formula  space group  system  functional  remark  result  expt.
rhombohedral C$_{6}$H$_{18}$Cr$_{2}$N$_{12}$  R$\bar{3}$  +0.8% uniaxial strain along [1-100]  r²SCAN+rVV10  -  c-axis length 10.75 Å; mass density 1.577 g/cm3; average nearest-neighbor distance ⟨d$_{NN}$⟩ 1.121 Å; distance from carbon to the closest atom in its first coordination shell 1.163 Å; maximum first-shell C–neighbour separation r$_{max}$ 1.164 Å; average Poisson strain -0.242 %  -
monoclinic La$_{2}$SiO$_{5}$  C2/c  +3% biaxial strain in the (001) plane  r2SCAN  -  lowest zone-center optical phonon frequency (negative if imaginary) 51.75 1/cm; one-third of the trace of the high-frequency dielectric tensor 3.317; zero-frequency electronic refractive index (directional average) 1.821  unstrained La2SiO5 (P21/c): refractive index 1.875 (at 589 nm, greatest principal value)
Nb8Ti  I4/mmm  -3.6% biaxial strain in the (100) plane  r2SCAN  -  DOS near E$_{F}$ (about ±0.2 eV) 1.435 states/eV per atom; energy difference ΔE with respect to the unstrained lattice 36.36 meV atom⁻¹; average in-plane stress (tensile positive) -9.165 GPa  -
Cd2GeO4  Pbam  on the lattice of Cd2SnO4  HSE06  -  calculated minimum direct band gap 1.634 eV  -
Pd8AuGe2  C2/m  -3% biaxial strain in the (001) plane  PBEsol  -  mean atomic volume 14.6 Å3/atom  -
orthorhombic Ir$_{2}$Nb$_{3}$Zr$_{3}$  Pmm2  +2.25% shear strain between [100] and [001]  PBEsol+DMFT  -  largest local d moment surviving at long times in the paramagnet 0.083 Bohr magnetons; maximum instantaneous local moment of a d shell 1.741 Bohr magnetons; QP mass enhancement 1.050  -
thiourea (CH$_{4}$N$_{2}$S)  Pnma  +2.4% uniaxial strain along [001], other dimensions held  r²SCAN+D3(BJ)  -  electron band mass 1.42 mₑ  -
tetragonal Pd$_{5}$Fe$_{3}$  P4/mmm  -  LDA  -  net spin moment 1.30 μB/atom  -
orthorhombic Hf$_{4}$CN$_{3}$  Cmmm  on the lattice of Ti4CN3  revTPSS  -  calculated band gap E$_{g}$ 0.00 eV  -
hexagonal Tl$_{2}$SrP$_{2}$  P6$_{3}$/mmc  -  PBEsol  doubtful: two programs disagree under PBEsol  real part of the complex refractive index at 589 nm 4.155  -
rhombohedral Al$_{2}$BaGeO$_{6}$  R$\bar{3}$  -  PBEsol  -  bulk modulus B 118 GPa  -
rhombohedral SnAl$_{2}$PtO$_{6}$  R3  -  MACE-MPA-0 (machine-learned potential)  -  bulk modulus B 161 GPa  -
anticotunnite Li$_{2}$O  -  -  r2SCAN  -  formation energy per atom -1.96 eV/atom  Li2O (Fm-3m): formation enthalpy -598 kJ/mol (298 K, Kubaschewski thermochemical tables)
monoclinic C$_{10}$Br$_{8}$N$_{2}$  P2$_{1}$/c  at 1 GPa  r²SCAN+D3(BJ)  -  mean atomic volume 19.2 Å3/atom  -
YPd2Tl3  P6/mmm  -  HSE06  -  lowest zone-center optical phonon frequency (negative if imaginary) -60.05 1/cm  -
HfSi2O6  C222  at 5 GPa  r2SCAN  -  mean atomic volume 16.1 Å3/atom  -
TlLiZnS2  I-4m2  -  PBEsol  -  bulk modulus B 41 GPa  -
kesterite SnHgCu$_{2}$Se$_{4}$  -  -  PET-MAD-S 1.6 (machine-learned potential)  without LO-TO splitting  highest-frequency Γ mode without LO–TO splitting 205 1/cm  -
rhombohedral FeLa$_{2}$LiO$_{6}$  R$\bar{3}$  -1% biaxial strain in the (11-20) plane  r²SCAN+rVV10  not the ground state  net spin moment 0.30 μB/atom  -
orthorhombic Np$_{2}$KTe$_{6}$  Immm  +1% biaxial strain in the (001) plane  r²SCAN+SOC  doubtful: the k-mesh, or the interpolation on it, may be too coarse  maximum local spin moment 3.303 Bohr magnetons  -
monoclinic NiPd$_{2}$Fe  P2/m  -  r²SCAN+SOC  -  net spin moment 1.14 μB/atom  -
TiWMoSe6  P3m1  -  rVV10  without LO-TO splitting  highest-frequency Γ mode without LO–TO splitting 317 1/cm  -
monoclinic Zn$_{4}$AuCdSr$_{2}$  Pm  -  PET-MAD-S 1.6 (machine-learned potential)  -  mean atomic volume 22.0 Å3/atom  -
tetragonal CoK$_{5}$SeO$_{2}$  P4/mmm  -  r2SCAN  -  elastic stiffness coefficient c$_{44}$ 9.99 GPa; maximum local spin moment 1.849 Bohr magnetons; ν (Hill average) 0.288; polycrystalline P-wave velocity 4.242 km s⁻¹; transverse wave speed c$_{T}$ in a polycrystalline solid 2.315 km s⁻¹; Θ$_{D}$ (elastic) 255.5 K  -